PET-OMat-S (machine-learned potential) predicts that C4H14Br2CoN2O6 (P21/c) (remark: without LO-TO splitting) has an ω_max(Γ) of 3529 cm^-1. HSE06 predicts that CdSr2GeN (P21/m) (remark: without LO-TO splitting) has an ω_max(Γ) of 481 cm^-1. PET-OMat-S (machine-learned potential) predicts that Pt9FeW2 (P4/mmm) (remark: without LO-TO splitting) has an ω_max(Γ) of 179 cm^-1. PBEsol gives Ag8Ni (I4/mmm) (remark: without LO-TO splitting) an ω_max(Γ) of 176 cm^-1. PET-OMat-S (machine-learned potential) gives Cr3Cu (P63/mmc) (remark: without LO-TO splitting) an ω_max(Γ) of 298 cm^-1. PBEsol predicts that FeZrLuGe2 (C2/m) (remark: without LO-TO splitting) has an ω_max(Γ) of 331 cm^-1. PET-OMat-S (machine-learned potential) gives CdHgSTe (R3m) (+2% equibiaxial strain in (0001), other strain components zero) (remark: without LO-TO splitting) an ω_max(Γ) of 232 cm^-1. PBEsol predicts that Ba2KO6Cl (R-3m) (remark: without LO-TO splitting) has an ω_max(Γ) of 664 cm^-1. SevenNet-l3i5 (machine-learned potential) predicts that FeMnLa2O6 (R-3) (remark: without LO-TO splitting) has an ω_max(Γ) of 572 cm^-1. rVV10 predicts that C10H10Fe (P21/c) (at 4 GPa) (remark: without LO-TO splitting) has an ω_max(Γ) of 3219 cm^-1. Experiment gives C10H10Fe (P21/c) at ambient pressure a highest zone-centre phonon of 3105 cm⁻¹ (powder, 295 K, FTIR in KBr pellet). r2SCAN+D3(BJ) predicts that C14H8ClNO2 (P212121) (remark: without LO-TO splitting) has an ω_max(Γ) of 3221 cm^-1. SevenNet-l3i5 (machine-learned potential) gives MnFeAl (I4mm) (remark: doubtful: it relaxed to a cell whose proportions differ from the given one's by over 8%; without LO-TO splitting) an ω_max(Γ) of 366 cm^-1. PBEsol gives ZnSc2CSn (P4/mmm) (remark: without LO-TO splitting) an ω_max(Γ) of 648 cm^-1. PBEsol predicts that ZnAu6La2 (P-3m1) (remark: without LO-TO splitting) has an ω_max(Γ) of 197 cm^-1. PBEsol gives Au2Hf (I4/mmm) (at a pressure of 9 GPa) (remark: without LO-TO splitting) an ω_max(Γ) of 164 cm^-1. SevenNet-l3i5 (machine-learned potential) gives Ni5CuP (P4/mmm) (remark: without LO-TO splitting) an ω_max(Γ) of 340 cm^-1. PET-OMat-S (machine-learned potential) predicts that Al6AgNi2Co6 (Fmmm) (remark: without LO-TO splitting) has an ω_max(Γ) of 349 cm^-1. r2SCAN gives FeRh4ZnIn2 (P4/mmm) (remark: without LO-TO splitting) an ω_max(Γ) of 237 cm^-1. PBEsol gives Cd2Hg2Se3S (Pm) (remark: without LO-TO splitting) an ω_max(Γ) of 260 cm^-1. SevenNet-l3i5+D3(BJ) (machine-learned potential) gives Zn2Hg4MgSe7 (Imm2) (remark: without LO-TO splitting) an ω_max(Γ) of 291 cm^-1. PBEsol gives CoPuC2 (Amm2) (+2.25% equibiaxial strain in (001), other strain components zero) (remark: without LO-TO splitting) an ω_max(Γ) of 1195 cm^-1. MACE-MPA-0 (machine-learned potential) gives In4Ti5Ge (P4/mmm) (remark: without LO-TO splitting) an ω_max(Γ) of 240 cm^-1. SevenNet-l3i5 (machine-learned potential) predicts that Mg2AlO4 (I4/mmm) (remark: without LO-TO splitting) has an ω_max(Γ) of 785 cm^-1. HSE06 predicts that In2PdRh (Fm-3m) (remark: without LO-TO splitting) has an ω_max(Γ) of 155 cm^-1.